Calculated properties

- 2H-WSe2, biaxially strained by +4.5% in the (0001) plane: GW (G0W0@HSE06) calculated minimum direct band gap 1.531 eV; vs lab value: unstrained WSe2 (P63/mmc): smallest direct gap = 1.62 eV (300 K, piezoreflectance)
- Ba2HgTe2F2 in P-4m2: hybrid DFT (HSE06) (remark: without LO-TO splitting) ω_max(Γ) 241 cm^-1